Hf₂ZrV₃N₆ (P-62m)
functional: PET-OMat-S (machine-learned potential)
cell volume per atom: 10.3 Å³ per atom

H₅PCl₂ (Imm2)
functional: HSE06+D3(BJ)
cell volume per atom: 17.9 Å³ per atom

C₅H₅Cl₃Ti (P2₁/m)
functional: PET-OMat-S+D3(BJ) (machine-learned potential)
cell volume per atom: 14.1 Å³ per atom
measured: volume 14.71 Å³/atom (296 K, diffraction)

Ni₅Si (P-62m)
functional: DFT-LDA
cell volume per atom: 10.1 Å³ per atom

Rh₃IrAl₄ (P4/mmm)
functional: r2SCAN meta-GGA
cell volume per atom: 13.3 Å³ per atom

ordered Ga₀.₆₂₅Al₀.₃₇₅Te₀.₁₂₅Se₀.₈₇₅ (P3m1), external pressure of 6 GPa
functional: HSE06+D3
cell volume per atom: 22.3 Å³ per atom

AlTaO4 (Cmc21)
functional: SevenNet-l3i5 (machine-learned potential)
cell volume per atom: 12.2 Å³ per atom
measured: AlTaO4 (C2/m): volume 11.73 Å³/atom (diffraction)

ReTe2Cl12 (P-1)
functional: rev-vdW-DF2
cell volume per atom: 26.7 Å³ per atom
measured: ReTe2Cl12 (R-3): volume 28.20 Å³/atom (diffraction)